How well do first-principles methods describe Fe4N (Pm-3m)?

Net moment
- measured: 1.74 μB (saturation moment per atom, γ' perovskite-type, powder, 80 K, saturation magnetization)
- measured: 1.772 μB (saturation moment per atom, powder, magnetization)
- measured: 1.8 μB (saturation moment per atom)
- measured: 1.78 μB (saturation moment per atom)
- calculated, PW91: 1.424 μB/atom
- calculated, r²SCAN: 2.121 μB/atom
- calculated, r2SCAN+rVV10: 2.111 μB/atom
- calculated, GGA-PBE: 1.986 μB/atom
- calculated, WC: 1.477 μB/atom
- calculated, revPBE: 1.734 μB/atom
- calculated, vdW-DF-C09: 1.716 μB/atom
- calculated, rSCAN: 2.164 μB/atom
- calculated, GGA-PBEsol: 1.54 μB/atom
- calculated, HSE06: 2.195 μB/atom
- calculated, LDA: 1.338 μB/atom
- calculated, LAK: 2.172 μB/atom
- calculated, LDA (VWN): 1.444 μB/atom

Density
- measured: 7.21 g/cm³ (roaldite, γ')
- measured: 7212 kg/m³, or 7.212 g/cm³ (E2_1 cubic)
- calculated, LDA: 8.138 g/cm³
- calculated, GGA-PBEsol: 7.784 g/cm³

Young's modulus
- measured: 159 GPa (powder, nanoindentation)
- calculated, PET-OMat-S (machine-learned potential): 93.77 GPa
- calculated, GGA-PBEsol: 169.2 GPa
- calculated, LDA: 318.5 GPa
- calculated, SevenNet-l3i5 (machine-learned potential): 159.4 GPa